Computed values

inverse spinel cobalt ferrite (space group Imma, orthorhombic) | r²SCAN+U | crystal density: 5.26 g/cm^3 | energy relative to competing phases: -31 meV per atom; vs measured: CoFe2O4 (spinel, Fd-3m): density = 5.29 g/cm³ (X-ray density)
Mg₂GeSiN₄ (space group Pc, monoclinic) | r²SCAN+rVV10 | atomic volume: 11.1 Å3/atom
SrRhSiN (space group P4/nmm, tetragonal) | r2SCAN meta-GGA | formation energy per atom: -1.18 eV atom⁻¹
kaolinite Al₂Si₂O₅(OH)₄ | r²SCAN+rVV10 | compression modulus: 69 GPa; vs measured: bulk modulus = 47.9 GPa (kaolinite)
TiCrAs (112̄1) (space group P6̄2m, hexagonal) | r2SCAN meta-GGA | specific surface energy: 1.35 J/m^2
FeWO4 (space group P-1) | HSE06 hybrid DFT | Young's modulus calculated with HSE06: 154 GPa | modulus of rigidity from HSE06: 58 GPa | bulk modulus calculated with the HSE06 hybrid functional: 143 GPa | specific stiffness (E/ρ): 20.6 GPa cm³/g; vs measured: FeWO4 (P2/c): bulk modulus = 136 GPa (powder, high-pressure XRD to 20 GPa)
Co₃Ga₂Sn₂ (space group Immm, orthorhombic), double counting: fixed, bands: pbesol, kelvin: 300 | PBEsol+DMFT at 300 K with a fixed double counting, paramagnetic | gap in the paramagnetic DMFT spectral function: 0.0 eV | mass renormalisation factor within DMFT: 1.59 | DMFT Sommerfeld coefficient C_el/T per formula unit: 22.8 mJ/(mol K²) | largest persistent on-site moment along one axis in the paramagnetic DMFT solution: 0.19 μ_B | maximum root-mean-square z component of the instantaneous local moment in DMFT: 1.37 μ_B
HfTiAs (space group Pnma, orthorhombic) | r2SCAN meta-GGA | formation energy per atom: -1.00 eV atom⁻¹
InAsSe (space group Pnma) | HSE06 hybrid DFT | calculated minimum direct band gap: 1.33 eV
SrAg10Al2 (space group Immm) | r2SCAN meta-GGA | calculated electronic band gap: 0.00 eV
(HI)(I₂) (space group P2₁/c, monoclinic), (102̄) face | r²SCAN+rVV10 | specific surface energy: 0.10 J/m^2
IrB₃ (101̄2) (space group P6₃/mmc, hexagonal) | r2SCAN meta-GGA | WF: 4.83 eV
MnFeB2 (space group Pmc21) | r2SCAN meta-GGA | compression modulus: 192 GPa
Cu₇Mn₁₁O₂₄ (space group P1, triclinic) | r²SCAN+U | compression modulus: 164 GPa
V₃Mo₂B₆ (081) (space group Cmmm, orthorhombic) | r2SCAN meta-GGA | specific surface energy: 3.05 J/m^2
Ag₂HgSiSeS₃ (space group Cm, monoclinic) | DD-r²SCANH with spin-orbit coupling | calculated electronic band gap: 1.49 eV